Q: What does r2SCAN give for Re6OsB3 in P63mc?
A: The calculated bandgap is 0.00 eV.

Task: estimate the the Hubbard-I limit (on PBEsol, with multiplets scaled to measurement) result for tetragonal EuNaNbO₅Rb in P4/nmm, #129.
Answer: E_CT (VB → 4f) 3.0 eV and lanthanide valence in the Hubbard-I approximation 3

Task: estimate the r2SCAN result for TaV4N5 in P-6m2.
Answer: calculated bandgap 0.00 eV

Task: estimate the r2SCAN+rVV10 result for Ag2MnSe2 in P-3m1.
Answer: highest magnetic moment on any atom 4.46 Bohr magnetons, spontaneous magnetization 0.00 T, absolute spin polarisation at the Fermi level 0.0 % and FM stabilisation energy against the most favourable competing order -9 meV per magnetic atom

Task: estimate the r2SCAN result for hexagonal CaGe₂Ru₃ in P6/mmm, #191 (no spin).
Answer: density 7.95 g/cm3, cohesive energy E_c 5.04 eV/atom and electronic density of states at the Fermi level N(E_F) 1.16 per eV per atom

Task: estimate the a fit to the RPA's screening (on r2SCAN's bands) result for rhombohedral AlNaS₂ in R3̄m, #166.
Answer: range-separation parameter 1.27 Å⁻¹

Q: What does diffusion Monte Carlo on cohesion (with LDA's fixed nodes, against r2SCAN) give for orthorhombic BeAl₂O₄ (beryllium aluminate) in Pnma, #62?
A: The DMC correction to E_coh is -0.03 eV/atom.

Task: estimate the r2SCAN result for monoclinic MnO₂ (manganese dioxide) in P2₁/c, #14.
Answer: density 5.32 g/cm3, energy relative to the most stable decomposition products 13 meV per atom and cohesive energy E_c 4.96 eV/atom
Measurements on MnO2 (pyrolusite, P42/mnm) find a density of 5 g/cm³. Measurements on MnO2 (tetragonal, P42/mnm) find a cohesive energy of 4.4716 eV per atom (0 K).

Task: estimate the r2SCAN result for orthorhombic NbO₆Tl₂V in Imm2, #44.
Answer: volume 14.4 Å3/atom

Task: estimate the r2SCAN+rVV10 result for tetragonal Be₂LiS₄Tl in I4̄, #82.
Answer: calculated bandgap 1.83 eV

Task: estimate the r2SCAN result for tetragonal ClCrSe in I4₁md, #109.
Answer: highest magnetic moment on any atom 2.96 Bohr magnetons and spontaneous magnetization 0.53 T

Q: What does r2SCAN+rVV10 give for monoclinic MnNb₂S₄ in Pc, #7?
A: The density is 4.98 g/cm3, the energy relative to the most stable decomposition products is -21 meV per atom and the cohesive energy E_c is 5.50 eV/atom.
Experimentally, Mn0.5NbS2 (alloy, hexagonal) has a density of 4.71 g/cm³.